{"compound": "Th5RuSb3", "space_group": "P63/mcm", "method": "r²SCAN+rVV10", "compression modulus [GPa]": 90}
{"compound": "CuAu-ordered In0.5Al0.5As", "method": "r²SCAN+rVV10", "formation energy per atom [eV per atom]": -0.47}
{"compound": "ZrP2Se6", "space_group": "R3", "method": "the study of doping limits (r²SCAN+rVV10, against HSE06's band edges)", "E_CBM − E_pin for n-type doping [eV]": 0.61, "p-type Fermi level limit above Ev [eV]": 0.09, "larger of the doping-limit offsets EC − E_lim(n) and E_lim(p) − EV [eV]": 0.61}
{"compound": "tetragonal Ca2YW2O8(AsO4)", "space_group": "I41/a", "method": "HSE06", "calculated band gap [eV]": 5.54}
{"compound": "α-Ce", "system": "spin-unpolarized", "measured": "Ce (P63/mmc): volume = 34.38 Å³/atom (diffraction)", "method": "r²SCAN", "V/N [Å³ per atom]": 25.4}
{"compound": "cubic Ba8Sr8Ca8WMo7O48", "space_group": "F-43m", "method": "r²SCAN", "V/N [Å³ per atom]": 14.4}
{"compound": "cubic Ca2GeO4", "space_group": "Fd-3m", "method": "r²SCAN", "calculated band gap [eV]": 2.95}
{"compound": "tetragonal La4Zn2O", "space_group": "I4/mmm", "method": "r²SCAN+rVV10", "mass density [g/cm3]": 6.27, "energy above the lowest-energy combination of other phases [meV per atom]": 43, "atomisation energy per atom [eV per atom]": 4.35, "N(EF) [per eV per atom]": 0.42}
{"compound": "cubic ErCu4Au", "space_group": "F-43m", "system": "(111) facet", "method": "RPBE", "H adsorption energy (RPBE) [eV]": -0.34, "energy of adsorption of OH (GGA-RPBE) [eV]": -1.27, "RPBE ΔΔE_ads (H − OH) [eV]": 0.93}
{"compound": "cubic Cs2Pb2Se3", "space_group": "I213", "method": "r²SCAN+rVV10", "mass density [g/cm3]": 4.79, "energy above the lowest-energy combination of other phases [meV per atom]": 86, "atomisation energy per atom [eV per atom]": 3.16}
{"compound": "monoclinic Ho2HgO4", "space_group": "C2/m", "method": "r²SCAN", "remark": "4f moments left out", "net magnetization [μ_B/atom]": 0.00}
{"compound": "orthorhombic YPtGe", "space_group": "Pnma", "system": "(210) facet", "method": "r²SCAN", "work function φ [eV]": 3.78}